Calculated properties

formula; symmetry; case; theory; remark; highest Γ-point phonon frequency [cm^-1]; experiment
Hf2AuAg3; P4mm; -; PET-OMat-S (machine-learned potential); without LO-TO splitting; 156; -
CuAl2-type CuIn2; -; +3% shear strain between [001] and [100]; DFT-r2SCAN; without LO-TO splitting; 166; -
LiAgAl2Se4; I-4; -; DFT-r2SCAN; without LO-TO splitting; 368; -
NiCuO2; #12; +1% biaxial strain in the (001) plane; PET-OMat-S (machine-learned potential); without LO-TO splitting; 532; -
Au2RbCsCl2F4; #8; -; PET-MAD-S 1.6 (machine-learned potential); without LO-TO splitting; 583; -
MoZnO4; #13; -4.5% biaxial strain in the (100) plane, other dimensions held; DFT-PBEsol; without LO-TO splitting; 911; unstrained MoZnO4 (P2/c): highest zone-centre phonon 878 cm⁻¹ (powder, FT-Raman)
HfZrSnS6; R3; -; rVV10; without LO-TO splitting; 316; -
ZnNaP; #187; -; AM05; without LO-TO splitting; 348; -
PbLi2GeS4; #121; +2.4% uniaxial strain along [001], other dimensions held; DFT-PBEsol; without LO-TO splitting; 383; -
GaPdAl; #187; -; DFT-r2SCAN; without LO-TO splitting; 230; -
HgAt2; P42/nmc; -; optB86b-vdW; without LO-TO splitting; 114; -
TiSe2; #227; -; CHGNet 0.3.0 (machine-learned potential); without LO-TO splitting; 200; -
InPdTi; #63; -; DFT-PBEsol; without LO-TO splitting; 243; -
MoP2; #36; -2% biaxial strain in the (100) plane; PET-MAD-S 1.6 (machine-learned potential); without LO-TO splitting; 515; -
CuAl2SeTe3; P1; -; DFT-PBEsol; without LO-TO splitting; 341; -
ZnBa2O2Cl2; #12; -; r2SCAN+D3(BJ)-ATM; without LO-TO splitting; 715; -
Mo2W5Nb; #139; -; DFT-HSE06; without LO-TO splitting; 286; -
CuSi2P3; #44; at 12 GPa; DFT-r2SCAN; without LO-TO splitting; 589; -
ZnPtBa; #194; -1% uniaxial strain along [11-20]; DFT-r2SCAN; without LO-TO splitting; 176; -
Pb4GeSn3; #35; -; DFT (LDA); without LO-TO splitting; 196; -
HgB2C8As8; #164; -; r2SCAN+D3(BJ); without LO-TO splitting; 1293; -
Sc2PO; #166; -; DFT-HSE06; without LO-TO splitting; 425; -
In2O3; #194; at 6 GPa; BLYP; without LO-TO splitting; 574; In2O3 (Ia-3): highest zone-centre phonon 636 cm⁻¹ (at 10 K, by Raman spectroscopy, on a single crystal)
ZrSe5; #63; -0.8% uniaxial strain along [001]; PET-OMAD-S+D3(BJ) (machine-learned potential); without LO-TO splitting; 300; -